First-principles data

According to DFT (r2SCAN), In2GaAs2Sc3N8 (#6) has a V/N of 14.5 Å³ per atom.

Measurements on KCl (Fm-3m) find a volume of 31.15 Å³/atom (diffraction). According to DFT (PBE), B2 KCl (Pm-3m) has a V/N of 27.9 Å³ per atom.

Experimentally, NiGe (Pnma) has a volume of 13.40 Å³/atom (diffraction). According to DFT (PBE), orthorhombic nickel monogermanide (#62) has a V/N of 13.7 Å³ per atom.

At the PET-OMat-S (machine-learned potential) level, LaTh2Ir3Cd3 (#38) shows a V/N of 23.0 Å³ per atom.